DFT results

| Compound | Symmetry | measured | Theory | Remark | Result |
|---|---|---|---|---|---|
| hexagonal BSc₉ | P6₃22 | - | r2SCAN meta-GGA | - | maximum local moment m_max 0.52 Bohr magnetons; magnetization 0.30 T; unsigned degree of spin polarisation at EF 76 % |
| monoclinic Au₅Mn₂Pd₅ | C2/m | - | r2SCAN meta-GGA | - | maximum local moment m_max 4.27 Bohr magnetons; magnetization 0.57 T; unsigned degree of spin polarisation at EF 3 %; ferromagnetic stabilization energy relative to the lowest competing magnetic order 7 meV per magnetic atom |
| triclinic AlBMnO₅ | P1̄ | - | r2SCAN+U | - | maximum local moment m_max 2.53 Bohr magnetons; magnetization 0.00 T; ferromagnetic stabilization energy relative to the lowest competing magnetic order -3 meV per magnetic atom |
| orthorhombic AlAs₄Mn₃Mo | Cmc2₁ | - | r2SCAN+rVV10 | the magnetic order is undecided | maximum local moment m_max 3.82 Bohr magnetons; magnetization 0.80 T; unsigned degree of spin polarisation at EF 14 % |
| hexagonal CrP₂Zn | P6₃/mmc | - | r2SCAN meta-GGA | - | maximum local moment m_max 2.17 Bohr magnetons; magnetization 0.00 T; unsigned degree of spin polarisation at EF 0.00 %; ferromagnetic stabilization energy relative to the lowest competing magnetic order -180.6 meV per magnetic atom |
| FeNi2Bi | Pmna | - | r2SCAN+rVV10 | the magnetic order is undecided | maximum local moment m_max 3.17 Bohr magnetons; magnetization 0.71 T; unsigned degree of spin polarisation at EF 39 %; ferromagnetic stabilization energy relative to the lowest competing magnetic order 0.0 meV per magnetic atom |
| tetragonal AgRuV₂ | P4/nmm | - | r2SCAN meta-GGA | - | maximum local moment m_max 1.59 Bohr magnetons; magnetization 0.00 T; unsigned degree of spin polarisation at EF 0.00 %; ferromagnetic stabilization energy relative to the lowest competing magnetic order -6 meV per magnetic atom |
| orthorhombic SnTc₃ | Pmmn | - | r2SCAN meta-GGA | the magnetic order is undecided | maximum local moment m_max 0.41 Bohr magnetons; magnetization 0.00 T; unsigned degree of spin polarisation at EF 0.00 %; ferromagnetic stabilization energy relative to the lowest competing magnetic order -0.4 meV per magnetic atom |
| tetragonal B₂MnMo₂ | P4/mbm | - | r2SCAN meta-GGA | - | maximum local moment m_max 2.75 Bohr magnetons; magnetization 0.00 T; unsigned degree of spin polarisation at EF 0.00 %; ferromagnetic stabilization energy relative to the lowest competing magnetic order -20 meV per magnetic atom |
| hexagonal Fe₄LaSi₂ | P6₃/mmc | - | r2SCAN meta-GGA | - | maximum local moment m_max 2.55 Bohr magnetons; magnetization 0.95 T; unsigned degree of spin polarisation at EF 10 %; ferromagnetic stabilization energy relative to the lowest competing magnetic order 5 meV per magnetic atom |
| low-temperature tetragonal La₂NiO₄ | - | ordered moment 1.7 μB (for Ni, roughly) | r2SCAN+U | - | maximum local moment m_max 1.61 Bohr magnetons; magnetization 0.00 T; ferromagnetic stabilization energy relative to the lowest competing magnetic order -119 meV per magnetic atom |
| tetragonal AgF₂MoO₄P | I4̄ | - | r2SCAN+rVV10 | - | maximum local moment m_max 0.50 Bohr magnetons; magnetization 0.00 T; ferromagnetic stabilization energy relative to the lowest competing magnetic order -4 meV per magnetic atom |
| tetragonal B₂Cu₂O₆Sr | I4̄2m | - | r2SCAN+U | - | maximum local moment m_max 0.68 Bohr magnetons; magnetization 0.00 T; ferromagnetic stabilization energy relative to the lowest competing magnetic order -10 meV per magnetic atom |
| hexagonal AlB₄Mn | P6/mmm | - | r2SCAN meta-GGA | - | maximum local moment m_max 3.38 Bohr magnetons; magnetization 0.00 T; unsigned degree of spin polarisation at EF 0.00 %; ferromagnetic stabilization energy relative to the lowest competing magnetic order -42 meV per magnetic atom |
| monoclinic Cu₅Zr₃ | C2/c | - | r2SCAN meta-GGA | the magnetic order is undecided | maximum local moment m_max 0.20 Bohr magnetons; magnetization 0.00 T; unsigned degree of spin polarisation at EF 0.00 %; ferromagnetic stabilization energy relative to the lowest competing magnetic order -2 meV per magnetic atom |
| Li4Co2(PO4)F5 | Cmc21 | - | r2SCAN+U | - | maximum local moment m_max 2.63 Bohr magnetons; magnetization 0.00 T; ferromagnetic stabilization energy relative to the lowest competing magnetic order -8 meV per magnetic atom |
| orthorhombic CoMn₃P₃ | Pnma | - | r2SCAN+rVV10 | the magnetic order is undecided | maximum local moment m_max 3.13 Bohr magnetons; magnetization 0.00 T; unsigned degree of spin polarisation at EF 0.00 %; ferromagnetic stabilization energy relative to the lowest competing magnetic order -57.2 meV per magnetic atom |
| FeScSe3 | P-6m2 | - | r2SCAN+rVV10 | - | maximum local moment m_max 3.21 Bohr magnetons; magnetization 0.00 T; unsigned degree of spin polarisation at EF 0.00 %; ferromagnetic stabilization energy relative to the lowest competing magnetic order -251 meV per magnetic atom |
| tetragonal Co₄FeGa₃ | P4/mmm | - | r2SCAN meta-GGA | - | maximum local moment m_max 3.09 Bohr magnetons; magnetization 0.00 T; unsigned degree of spin polarisation at EF 0.00 %; ferromagnetic stabilization energy relative to the lowest competing magnetic order -15 meV per magnetic atom |
| tetragonal IrO₃V | P4/nmm | - | r2SCAN+U | the magnetic order is undecided | maximum local moment m_max 0.10 Bohr magnetons; magnetization 0.02 T; unsigned degree of spin polarisation at EF 11 %; ferromagnetic stabilization energy relative to the lowest competing magnetic order 0.0 meV per magnetic atom |
| Y3NiO6 | P-1 | - | r2SCAN+U | the magnetic order is undecided | maximum local moment m_max 1.09 Bohr magnetons; magnetization 0.09 T; ferromagnetic stabilization energy relative to the lowest competing magnetic order 1 meV per magnetic atom |
| trigonal Fe₃O₆Sb | P3̄ | - | r2SCAN+U+rVV10 | - | maximum local moment m_max 3.70 Bohr magnetons; magnetization 0.00 T; ferromagnetic stabilization energy relative to the lowest competing magnetic order -137 meV per magnetic atom |
| monoclinic As₅La₃Mo | P2₁/m | - | r2SCAN+rVV10 | the magnetic order is undecided | maximum local moment m_max 0.13 Bohr magnetons; magnetization 0.00 T; unsigned degree of spin polarisation at EF 0.00 %; ferromagnetic stabilization energy relative to the lowest competing magnetic order 0.0 meV per magnetic atom |
| monoclinic CuMn₂O₄ | P2₁/c | - | r2SCAN+U | the magnetic order is undecided | maximum local moment m_max 3.35 Bohr magnetons; magnetization 0.00 T; ferromagnetic stabilization energy relative to the lowest competing magnetic order -69 meV per magnetic atom |
| monoclinic MoNi₂S₅ | P2/m | - | r2SCAN+rVV10 | the magnetic order is undecided | maximum local moment m_max 0.45 Bohr magnetons; magnetization 0.00 T; unsigned degree of spin polarisation at EF 0.00 %; ferromagnetic stabilization energy relative to the lowest competing magnetic order -2 meV per magnetic atom |
| tetragonal BeCo₄Pd₆Pt₄ | I4/mmm | - | r2SCAN meta-GGA | - | maximum local moment m_max 2.15 Bohr magnetons; magnetization 0.59 T; unsigned degree of spin polarisation at EF 53 %; ferromagnetic stabilization energy relative to the lowest competing magnetic order 6 meV per magnetic atom |
| tetragonal Li₄N₁₇Ti₈V₄Zn | I4/m | - | r2SCAN meta-GGA | - | maximum local moment m_max 0.57 Bohr magnetons; magnetization 0.00 T; unsigned degree of spin polarisation at EF 0.00 %; ferromagnetic stabilization energy relative to the lowest competing magnetic order -26.8 meV per magnetic atom |
| tetragonal Co₂In₂Pd | I4/mmm | - | r2SCAN meta-GGA | - | maximum local moment m_max 1.89 Bohr magnetons; magnetization 0.00 T; unsigned degree of spin polarisation at EF 0.00 %; ferromagnetic stabilization energy relative to the lowest competing magnetic order -14 meV per magnetic atom |
| orthorhombic O₄SnV | Cmmm | - | r2SCAN+U | - | maximum local moment m_max 0.83 Bohr magnetons; magnetization 0.18 T; ferromagnetic stabilization energy relative to the lowest competing magnetic order 1 meV per magnetic atom |
| monoclinic Co₂O₅Sb₂ | P2₁/c | - | r2SCAN+U+rVV10 | - | maximum local moment m_max 2.56 Bohr magnetons; magnetization 0.00 T; ferromagnetic stabilization energy relative to the lowest competing magnetic order -25 meV per magnetic atom |
| triclinic AuFeSe₃Zn | P1 | - | r2SCAN+rVV10 | - | maximum local moment m_max 3.47 Bohr magnetons; magnetization 0.00 T; unsigned degree of spin polarisation at EF 44 %; ferromagnetic stabilization energy relative to the lowest competing magnetic order -240 meV per magnetic atom |
| orthorhombic B₂GaSc₂ | Pmma | - | r2SCAN meta-GGA | - | maximum local moment m_max 0.18 Bohr magnetons; magnetization 0.00 T; unsigned degree of spin polarisation at EF 0.00 %; ferromagnetic stabilization energy relative to the lowest competing magnetic order -5 meV per magnetic atom |